First-principles data

Within PET-MAD-S 1.6+D3(BJ) (machine-learned potential), monoclinic AuBiTe (C2/c) (+1.6% (001) biaxial strain) (remark: doubtful: it relaxed to a cell whose proportions differ from the given one's by over 8%) is found to have a volume of 28 Å³/atom. Within SevenNet-0 (machine-learned potential), tetragonal GdNiSi (I41md) is found to have a volume of 18 Å³/atom. tetragonal Co4Ni3Ga (I4/mmm) (+0.5% (001) biaxial strain) was studied in PET-OMat-S (machine-learned potential), where its volume equals 11 Å³/atom. MoIr2Co (Ama2) (+2% uniaxial strain along [100]) was studied in DFT-PBEsol, where its volume equals 13 Å³/atom. Within optB86b-vdW, cubic InN (at p = 10 GPa) is found to have a volume of 15 Å³/atom. When InN (P63mc) at ambient pressure is measured, the volume is 15.39 Å³/atom (diffraction). Within DFT-PBEsol, monoclinic KO3Br (P21/m) is found to have a volume of 18 Å³/atom. In experiments on KO3Br (R3m), the volume is 16.95 Å³/atom (diffraction). tetragonal USbS (P4/nmm) was studied in MACE-MPA-0 (machine-learned potential), where its volume equals 23 Å³/atom. orthorhombic K2MnS2 (Ibam) (+1.5% [100] uniaxial strain) was studied in MACE-MPA-0+D3(BJ) (machine-learned potential), where its volume equals 27 Å³/atom. Measurements on unstrained K2MnS2 (Ibam) find a volume of 27.06 Å³/atom (diffraction).